Computed values

Cu3ZnO4 [Cm] by r2SCAN meta-GGA → average volume per atom 11.1 Å3/atom
Cu2RhO2F [Cmcm] by r2SCAN meta-GGA → average volume per atom 12.7 Å3/atom
HfCu<sub>2</sub>O<sub>4</sub> [#74] by r2SCAN meta-GGA → average volume per atom 11.5 Å3/atom
AlCuS<sub>2</sub> [#26] by r2SCAN meta-GGA → average volume per atom 18.4 Å3/atom; vs measured: AlCuS2 (I-42d): volume = 18.38 Å³/atom (diffraction)
CuAsF<sub>5</sub> [#4] by r2SCAN+rVV10 → average volume per atom 13.6 Å3/atom
VAl<sub>2</sub>O<sub>4</sub> [#74] by r2SCAN meta-GGA → average volume per atom 9.6 Å3/atom
Pd<sub>7</sub>LaSi<sub>2</sub> [#11], spin-restricted by r2SCAN meta-GGA → average volume per atom 16.9 Å3/atom
IrInFeS<sub>5</sub> [#12] by r2SCAN+rVV10 → average volume per atom 19.6 Å3/atom